Task: estimate the HSEsol result for L12 TiIr3 in Pm-3m (remark: without LO-TO splitting).
Answer: highest-frequency Γ mode without LO–TO splitting 214 cm-1

Q: What does r2SCAN+rVV10 give for W3MoTe8 in P-6m2 (remark: without LO-TO splitting)?
A: The highest-frequency Γ mode without LO–TO splitting is 293 cm-1.

Task: estimate the PET-OMat-S (machine-learned potential) result for Cd3ZnTe3S in Pmm2 (+2% uniaxial strain along [001]) (remark: without LO-TO splitting).
Answer: highest-frequency Γ mode without LO–TO splitting 236 cm-1

Q: What does PET-OMAD-S (machine-learned potential) give for ScNi5 in F-43m (remark: without LO-TO splitting)?
A: The highest-frequency Γ mode without LO–TO splitting is 413 cm-1.

Q: What does PET-MAD-S 1.6 (machine-learned potential) give for 9R-BaRuO3 in R-3m (+0.8% uniaxial strain along [0001]) (remark: without LO-TO splitting)?
A: The highest-frequency Γ mode without LO–TO splitting is 612 cm-1.
In experiments on unstrained BaRuO3 (9-layer polytype, R-3m), the highest zone-centre phonon is 625 cm⁻¹ (single crystal, 300 K, Raman scattering).

Task: estimate the r2SCAN result for Au2GeSiS4 in Fmm2 (remark: without LO-TO splitting).
Answer: highest-frequency Γ mode without LO–TO splitting 513 cm-1

Q: What does BEEF-vdW give for MgTl2Se4 in R-3m (remark: doubtful: the pseudopotential, basis or grid may have caused an error; without LO-TO splitting)?
A: The highest-frequency Γ mode without LO–TO splitting is 211 cm-1.

Task: estimate the PET-MAD-S 1.6 (machine-learned potential) result for VGe2 in I4/mmm (+1.8% shear strain between [001] and [110]) (remark: without LO-TO splitting).
Answer: highest-frequency Γ mode without LO–TO splitting 252 cm-1

Q: What does SevenNet-0+D3(BJ) (machine-learned potential) give for InGa4P3As2 in R3m (+1.5% uniaxial strain along [11-20], other dimensions held) (remark: without LO-TO splitting)?
A: The highest-frequency Γ mode without LO–TO splitting is 351 cm-1.

Q: What does MACE-MPA-0 (machine-learned potential) give for PdCu7 in Fm-3m (remark: without LO-TO splitting)?
A: The highest-frequency Γ mode without LO–TO splitting is 250 cm-1.

Q: What does r2SCAN+rVV10 give for Zr3S2Se3Te in P3m1 (remark: without LO-TO splitting)?
A: The highest-frequency Γ mode without LO–TO splitting is 312 cm-1.

Q: What does PBEsol give for SnGeSiO6 in P312 (-3% biaxial strain in the (0001) plane) (remark: without LO-TO splitting)?
A: The highest-frequency Γ mode without LO–TO splitting is 792 cm-1.

Q: What does r2SCAN+D3(BJ) give for Nb3SeTe8 in C2/m (+3.38% shear strain between [100] and [010]) (remark: without LO-TO splitting)?
A: The highest-frequency Γ mode without LO–TO splitting is 241 cm-1.

Task: estimate the r2SCAN result for chalcopyrite CuInTe2 (+3.6% shear strain between [110] and [001]) (remark: without LO-TO splitting).
Answer: highest-frequency Γ mode without LO–TO splitting 171 cm-1

Task: estimate the LDA result for Cs2NaInH6 in Fm-3m (remark: without LO-TO splitting).
Answer: highest-frequency Γ mode without LO–TO splitting 1358 cm-1

Q: What does HSE06 give for dolomite CaMgC2O6 (remark: without LO-TO splitting)?
A: The highest-frequency Γ mode without LO–TO splitting is 1492 cm-1.
When CaMgC2O6 (R-3) is measured, the highest zone-centre phonon is 1441 cm⁻¹ (295 K, Raman).